First-principles data

We ran DFT (PBEsol) on neutral hafnium on the tin site in HfZrSn [Pnma] (supercell size: 24 atoms) and found that its DOS within ~0.4 eV of EF is 0.833 states/eV per atom.
We ran MACE-MPA-0 (machine-learned potential) on the (100) surface of Sr3BiS4 [I4/mmm] (15.0 Å film) and found that its surface energy is 0.26 J m⁻².
We ran HSE12 on a sheet of HfS2 [R-3m] (1 layer) and found that its me* is 0.42 m0.
In experiments on SrTa2O6 (Pnma), the band gap is 4.4 eV (powder, diffuse-reflection absorption spectroscopy). When strontium metatantalate (SrTa2O6) [P-31m] is calculated with HSE06 hybrid DFT, the calculated energy gap is 6.10 eV.
When CeScSb [I4/mmm] is calculated with r2SCAN meta-GGA, the DOS within ~0.2 eV of EF is 1.969 states/eV per atom, the near-EF spin polarization is 69.24 % and the maximum spin magnetic moment on a single atom is 1.296 μB.
We ran DFT (PBEsol) on SbAs2Se6 (110) [C2/c] (film thickness 15.8 Å) (remark: doubtful) and found that its DOS within ~0.2 eV of EF is 0.241 states/eV per atom.
We ran DFT (PBEsol) on ordered Cd0.5Zn0.5O (010) [Pna2_1] (film thickness 6.9 Å) and found that its surface energy is 0.92 J m⁻².
When neutral sulfur on the platinum site in VPtS4 [C2/m] (supercell size: 36 atoms) is calculated with r2SCAN+D3(BJ), the mean outward NN displacement Δr around the defect is -0.028 Å and the largest displacement magnitude among host-lattice atoms is 0.147 Å.